{"formula": "paramelaconite (Cu₄O₃)", "case": "-4.5% equibiaxial strain in (001), other strain components zero", "xc": "DFT (PBE)", "nearest-neighbor distance averaged over all atoms [Å]": 1.843, "shortest Cu–neighbor distance in the first coordination shell [Å]": 1.816, "longest Cu bond length in the first coordination shell [Å]": 1.945}
{"formula": "AlAsNP", "sg": "P3m1, no. 156", "xc": "rev-vdW-DF2", "remark": "doubtful", "mh* (harmonic average over directions) [m_0]": 0.261}
{"formula": "Al₂Mo", "sg": "Fm3̄m, no. 225", "xc": "PET-OMat-S (machine-learned potential)", "lowest optical-branch frequency at the BZ center (negative for an imaginary mode) [cm⁻¹]": 252.1}
{"formula": "gallium nitride", "sg": "P6₃/mmc, no. 194", "xc": "rev-vdW-DF2", "density [g/cm3]": 4.395, "nearest-neighbor distance averaged over all atoms [Å]": 1.849, "a-axis length [Å]": 3.203, "unit-cell edge length c [Å]": 7.121, "⟨d⟩ from the Ga site to its 3 NNs [Å]": 1.849, "measured": "GaN (P63mc): density = 6.15 g/cm³ (298 K)"}
{"formula": "CdHgTe₂", "sg": "Pmc2₁, no. 26", "case": "under uniaxial strain of +3.6% in the [100] direction, other dimensions fixed", "xc": "AM05", "E_strained − E_unstrained [meV/atom]": 8.000, "σ (uniaxial, tension positive) [GPa]": 1.992}
{"formula": "SrMgSi", "sg": "P4/nmm", "xc": "DFT (PBEsol)", "N(E) within ~0.2 eV of EF [states/eV per atom]": 0.108, "G_VRH [GPa]": 32.84, "VRH Young's modulus [GPa]": 79.29, "C11 [GPa]": 94.55, "C12 [GPa]": 15.73, "C13 [GPa]": 28.73}
{"formula": "PbSb2O6-type SrSb2O6", "sg": "P-31m", "xc": "DFT (PBEsol)", "mean electronic dielectric constant ε∞": 3.560, "orientationally averaged refractive index in the long-wavelength limit": 1.887, "signed birefringence (nε − nω)": -0.209}
{"formula": "LuMg₈Rb₂Sb₈Y", "sg": "C2/m, no. 12", "case": "(001)-plane biaxial strain: +2%", "xc": "r2SCAN0", "calculated VBM–CBM gap [eV]": 1.79}
{"formula": "AsIn₂P", "sg": "F4̄3m, no. 216", "case": "(001)-plane biaxial strain: -2.4%", "xc": "GLLB-SC", "calculated VBM–CBM gap [eV]": 0.70}
{"formula": "N₂OZr₂", "sg": "I4/mmm, no. 139", "xc": "r2SCAN meta-GGA", "θD from elastic constants [K]": 398.8}
{"formula": "Al₂AsP", "sg": "R3̄m, no. 166", "xc": "DFT (PBEsol)", "resistivity–mean free path product in the basal plane [10⁻¹⁶ Ω m²]": 13.28, "out-of-plane (c-axis) ρλ product [10⁻¹⁶ Ω m²]": 15.96}
{"formula": "Ge₂Si₂Sn", "sg": "Cm, no. 8", "xc": "GLLB-SC", "remark": "doubtful", "me* [m_0]": 0.15}
{"formula": "Al₃AuLa", "sg": "I4mm, no. 107", "xc": "DFT (PBEsol)", "calculated VBM–CBM gap [eV]": 0.00, "measured": "band gap = 0 eV (a metal, no gap)"}
{"formula": "GeNa₂Zn", "sg": "Cmcm, no. 63", "case": "sheared by +2.4% between the [010] and [100] axes", "xc": "DFT (PBE)", "nearest-neighbor distance averaged over all atoms [Å]": 2.799, "shortest Zn–neighbor distance in the first coordination shell [Å]": 2.451, "longest Zn bond length in the first coordination shell [Å]": 2.759}
{"formula": "wurtzite-derived zinc silicon nitride", "case": "20 GPa", "xc": "HSE06@PBE", "calculated minimum direct band gap [eV]": 5.856}
{"formula": "NiCuAl2", "sg": "P3m1", "xc": "DFT (PBEsol)", "atomic volume [Å³/atom]": 13.1}